We ran DFT (PBEsol) on BiOF [R-3m] and found that its computed smallest direct gap is 3.069 eV. Experimentally, BiOF (P4/nmm) has a band gap of 3.64 eV (optical gap).